Simulation summary

[OFR2] yuanjiangite (AuSn): lattice parameter along the a axis = 4.325 angstrom, unit-cell parameter c = 5.577 angstrom; vs expt.: a = 4.322, c = 5.522 Å (B8_1)
[B3LYP] CeIn3 (Pm-3m): volume = 28.0 Å^3/atom; vs expt.: volume 25.80 Å³/atom (diffraction)
[PBE] Cu2MnAl Heusler alloy (Fm-3m): E_form = -0.12 eV/atom
[r2SCAN] pyrite-type RhSe2: volume = 18.5 Å^3/atom; vs expt.: volume 17.84 Å³/atom (diffraction)
[r²SCAN+rVV10] Ni: single-crystal elastic constant C33 = 322 GPa, single-crystal elastic constant C44 = 154 GPa, single-crystal elastic constant C66 = 154 GPa; vs expt.: C44 124.2 GPa (single crystal, 300 K)
[optB86b-vdW] L12-ordered CoPt3: magnetic moment = 0.72 μ_B/atom; vs expt.: saturation moment per atom 0.7 μB
[r²SCAN0] triclinic ZnMoO4: lattice parameter along the a axis = 6.924 angstrom, lattice constant b = 8.310 angstrom, unit-cell parameter c = 9.662 angstrom, unit-cell parameter α = 96.61 °, interaxial angle β = 106.99 °, angle between the a and b axes = 101.77 °
[PBE0] cubic perovskite CsCaCl3 (Pm-3m): E_form = -2.46 eV/atom
[BLYP] CsBa2SnS4Cl (P2_1/c): calculated band gap Eg = 2.24 eV; vs expt.: CsBa2SnS4Cl (α, monoclinic): band gap 2.6 eV
[PBE0] pyrochlore La2Hf2O7 (Fd-3m): calculated lowest direct bandgap = 6.69 eV
[r²SCAN0] La3CuO2S3 (Pnma): calculated lowest direct bandgap = 2.76 eV
[HISS] gamma-Ag2WO4 (Fd-3m), on the r2SCAN structure: calculated lowest direct bandgap = 4.13 eV; vs expt.: band gap 3.21 eV (powder, diffuse reflectance)